r2SCAN+rVV10 gives RbCuInCl6 (C2) a nearest neighbours (Cu–Cl) of 2.29 Å, a nearest neighbours (In–Cl) of 2.45 Å and a nearest neighbours (Rb–Cl) of 3.21 Å.
r2SCAN meta-GGA gives NdSmO₂Cl₂ (P4mm) an electron mass (in the ab plane) of 0.46 m_e and an electron mass (along c) of 0.71 m_e.
r2SCAN+rVV10 predicts that PoI (C2/m) has a nearest neighbours (Po–I) of 2.89 Å and a nearest neighbours (Po–Po) of 3.08 Å.
r2SCAN meta-GGA predicts that LaAgIn3 (I4mm) has a shear modulus of 29.3 GPa, a Young's modulus of 76.6 GPa, a Poisson ratio of 0.31, a density of 7.67 g/cm³, a hydrostatic bulk modulus of 65.3 GPa and a universal anisotropy index of 0.17.
r2SCAN with spin–orbit coupling predicts that K₂CaGeCl₆ (R3) has a valence spin splitting of 0.00 meV, a conduction spin splitting of 10 meV and a conduction spin splitting coefficient α of 0.11 eV Å.
r2SCAN+rVV10 gives BaTa₃Se₆ (P6₃/mcm) a wavelength (dip in reflectance) of 490 nm and a reflectance (dip in reflectance) of 30 %.
r2SCAN+U+rVV10 gives CsMoBr₆ (C2/c) a net moment of 0.12 μB/atom.
r2SCAN meta-GGA predicts that TaZn7 (Fm-3m) has an elastic constant (C11) of 135 GPa, an elastic constant (C12) of 101 GPa and an elastic constant (C44) of 69.6 GPa.
r2SCAN+rVV10 gives C₂H₇CeO₈S (P1̄) a volume of 9.5 Å³/atom. As measured, it has a volume of 9.84 Å³/atom (100 K, diffraction).
r2SCAN+rVV10 gives CoPt₃Te₈ (C2/m) a states at the Fermi level of 0.19 per eV per atom.
r2SCAN meta-GGA predicts that ScHfFeNi (P4mm) has an electrons per atom (filled shells, Sc 3d) of 1.9, a band centre from the Fermi level (filled shells, Sc 3d) of -1.94 eV, an electrons per atom (filled shells, Hf 5d) of 3.2, a band centre from the Fermi level (filled shells, Hf 5d) of -2.53 eV, an electrons per atom (filled shells, Fe 3d) of 7.0 and a band centre from the Fermi level (filled shells, Fe 3d) of -1.51 eV.
r2SCAN meta-GGA gives CaPd₄Ag₂ (I4/mmm) a states at the Fermi level per eV per atom of its element (Ca 3d) of 0.13, a states at the Fermi level per eV per atom of its element (Pd 4d) of 0.25 and a states at the Fermi level per eV per atom of its element (Ag 4d) of 0.050.
r2SCAN meta-GGA gives Y₂TiGe₂ (P4/mbm) a largest spin moment within a sphere of 1.44 μB and a best other order less best altermagnet of -147 meV per magnetic atom.
r2SCAN meta-GGA gives SiP₂O₇ (P6₃/m) an electrons per atom (filled shells, Si 3p) of 1.0, a band centre from the valence band top (filled shells, Si 3p) of -6.96 eV, an electrons per atom (filled shells, P 3p) of 1.1, a band centre from the valence band top (filled shells, P 3p) of -5.99 eV, an electrons per atom (filled shells, O 2p) of 5.1 and a band centre from the valence band top (filled shells, O 2p) of -3.17 eV.
HSE06 hybrid DFT gives C₁₂H₇BrCl₂O₃S (P1̄) a calculated least direct gap of 4.32 eV and a calculated band gap with spin-orbit coupling of 4.30 eV.
r2SCAN+U+rVV10 predicts that MnAuCl₄ (C2/c) has a mean electron mass of 7.00 m_e.
r2SCAN meta-GGA predicts that ScMg₄Zr (Pmmm) has a resistivity times mean free path along worst axis of 23.9 ×10⁻¹⁶ Ω m² and a spin polarisation of current of -20 %.
r2SCAN meta-GGA gives Li2CeNpSe4 (P2/m) an energy of formation of -1.84 eV/atom.
r2SCAN+rVV10 predicts that Pd₂InTe₃ (P3̄m1) has a width of hyperbolic range of 0.00 eV and a mean interband ε2 from 800 to 2500 nm of 49.
r2SCAN+rVV10 predicts that C₆H₇ClO₃ (Pnma) has an electrons per atom (filled shells, Cl 3p) of 5.7 and a band centre from the valence band top (filled shells, Cl 3p) of -0.87 eV.
r2SCAN+U predicts that SrNiF₄ (P2₁/c) has a mean Bader charge (Sr) of 1.74 e, a mean Bader charge (Ni) of 1.49 e and a mean Bader charge (F) of -0.81 e.
r2SCAN+rVV10 predicts that CsNaAgBr₃ (P2₁/m) has an electrons per atom (filled shells, Cs 5p) of 6.0, a band centre from the valence band top (filled shells, Cs 5p) of -6.89 eV, an electrons per atom (filled shells, Ag 4d) of 9.9, a band centre from the valence band top (filled shells, Ag 4d) of -2.25 eV, an electrons per atom (filled shells, Br 4p) of 5.7 and a band centre from the valence band top (filled shells, Br 4p) of -1.30 eV.
r2SCAN meta-GGA predicts that Mo₂Cr (P3̄m1) has a states at the Fermi level of 0.32 per eV per atom.
r2SCAN meta-GGA gives the 193Ir nuclear gamma resonance (NGR) spectrum of Ba₂Sr₆Ir (Fm3̄m) an isomer shift against Ir metal (Ir) of 2.88 mm/s and a quadrupole splitting (Ir) of 0.00 mm/s.
r2SCAN+rVV10 predicts that the 121Sb Mössbauer spectrum of TlMnSbSe3 (P21/m) has an isomer shift against InSb (Sb) of -7.30 mm/s, a quadrupole coupling (Sb) of 3.83 mm/s, a field gradient Vzz (Sb) of -8.74 ×10²¹ V/m² and a field gradient's asymmetry (Sb) of 0.02.
r2SCAN+rVV10 predicts that Ba₆Te₃SCl₂ (C2/m) has a states at the Fermi level per eV per atom of its element (Ba 5d) of 0.67, a states at the Fermi level per eV per atom of its element (Te 5s) of 0.001, a states at the Fermi level per eV per atom of its element (Te 5p) of 0.040, a states at the Fermi level per eV per atom of its element (S 3p) of 0.035 and a states at the Fermi level per eV per atom of its element (Cl 3p) of 0.026.
r2SCAN meta-GGA predicts that Y₈CP₃S₄ (R3̄m) has a volume of 21.4 Å³/atom.
r2SCAN meta-GGA predicts that Ti₂WGa₂ (P4/mbm) has an interband ε2 (0.5 eV) of 33, an interband ε2 (0.75 eV) of 32, an interband ε2 (1 eV) of 25, an interband ε2 (1.25 eV) of 23, an interband ε2 (1.5 eV) of 19 and an interband ε2 (2 eV) of 17.
r2SCAN meta-GGA gives MgIr2In2 (Immm) a states at the Fermi level per eV per atom of its element (Ir 5d) of 0.41, a states at the Fermi level per eV per atom of its element (In 5s) of 0.045 and a states at the Fermi level per eV per atom of its element (In 5p) of 0.25.
r2SCAN meta-GGA predicts that TaRh₂ (Pnma) has a states at the Fermi level of 0.43 per eV per atom.
r2SCAN meta-GGA predicts that Hf₆CuTe₂ (P6̄2m) has a mean Bader charge (Hf) of 0.88 e, a mean Bader charge (Cu) of -1.78 e and a mean Bader charge (Te) of -1.74 e.
r2SCAN meta-GGA predicts that TaRuZn (Cmcm) has an interband ε2 (0.5 eV) of 16, an interband ε2 (0.75 eV) of 29, an interband ε2 (1 eV) of 23, an interband ε2 (1.25 eV) of 17, an interband ε2 (1.5 eV) of 19 and an interband ε2 (2 eV) of 17.